Calculations on InSb3Te6 (space group Cm) with r2SCAN+D3(BJ) yield a theoretical bandgap of 0.00 eV. Calculations on K6Au2Si3Ge5 (space group Pm) with HSE06@PBE yield a theoretical bandgap of 1.05 eV. Measurements on bulk CdS (P63mc) find a band gap of 2.4 eV (bulk). With GGA-PBEsol, we obtain for the (001) surface of rock-salt CdS (space group Fm-3m) (13.6 Å film) a theoretical bandgap of 0.00 eV. With r²SCAN, we obtain for the (11-20) surface plane of In4NAs3 (space group R3m) (t_film = 10.2 Å) a theoretical bandgap of 0.55 eV. Experimentally, bulk NiSi (Pnma) has a band gap of 0 eV (a metal, no gap). With GGA-PBE, we obtain for the (001) surface plane of B31 nickel monosilicide (t_film = 8.5 Å) a theoretical bandgap of 0.00 eV. Measurements on InSe (P-6m2) find an optical gap of 1.9 eV (film, 2 layers, 300 K, photoluminescence). With DFT-LDA, we obtain for a two-dimensional crystal of epsilon-indium monoselenide (N = 3 layers) a theoretical bandgap of 0.72 eV. With GGA-PBE, we obtain for the (010) surface of HfZrSi2 (space group Pmc21) (15.7 Å film) a theoretical bandgap of 0.00 eV. With HSE, we obtain for a slab model of the (10-10) surface of titanium monosulfide (TiS) (around 8 Å in thickness) a theoretical bandgap of 0.00 eV. Calculations on Mg2STe (space group P-6m2) with GW (G0W0@PBE) yield a theoretical bandgap of 1.96 eV. Calculations on CsCNO (space group Pnma) with GGA-PBEsol yield a theoretical bandgap of 4.48 eV. Calculations on the (0001) surface plane of Ag3AuS2 (space group R32) (t_film = 11.0 Å) with HSE06@PBE yield a theoretical bandgap of 1.79 eV. Calculations on the (001) surface plane of gamma-stannous fluoride (space group P4_12_12) (t_film = 6.1 Å) with PBE0@PBE yield a theoretical bandgap of 4.75 eV. Experimentally, Bi2Se2Te (alloy, R-3m) has a band gap of 0.25 eV (ARPES at 10-80 K). Calculations on skippenite (Bi2Se2Te) (space group R-3m) with LDA (VWN) yield a theoretical bandgap of 0.42 eV. As measured, AlN (P63mc) has a band gap of 6.2 eV (adamantine, 300 K). With DFT-LDA, we obtain for wurtzite AlN (space group P63mc) a theoretical bandgap of 4.06 eV. When LiF (Fm-3m) is measured, the band gap is 13.6 eV (NaCl structure). With GGA-PBE, we obtain for lithium fluoride (LiF) a theoretical bandgap of 8.67 eV. Calculations on the (100) surface of In6Al (space group C2/m) (5.8 Å film) with PW91 yield a theoretical bandgap of 0.00 eV. With HSE, we obtain for GeSb2Se4 (space group R3m) a theoretical bandgap of 0.46 eV. In the lab, bulk KLaTiO4 (P4/nmm) shows a band gap of 4.09 eV (powder). Calculations on the (100) surface plane of Ruddlesden–Popper KLaTiO4 (t_film = 7.6 Å) with HSE yield a theoretical bandgap of 4.39 eV. Calculations on Cu2InAlO4 (space group R-3m) with GGA-PBEsol yield a theoretical bandgap of 0.72 eV. As measured, MgSiO3 (enstatite, Pbca) has a band gap of 8.8 eV (300 K, normal-incidence specular reflectance). With HSE, we obtain for ilmenite-type magnesium metasilicate a theoretical bandgap of 7.70 eV. With HSE06@PBE, we obtain for the (010) surface plane of GeHfO4 (space group P2_1/m) (t_film = 3.9 Å) a theoretical bandgap of 6.30 eV. Calculations on TaTi3O8 (space group Pmmm) with GGA-PBEsol yield a theoretical bandgap of 0.00 eV. Calculations on Al2PSb (space group P3m1) with r2SCAN+D3(BJ) yield a theoretical bandgap of 0.73 eV. With GGA-PBE, we obtain for Si2AsP3O14 (space group P1) a theoretical bandgap of 3.85 eV.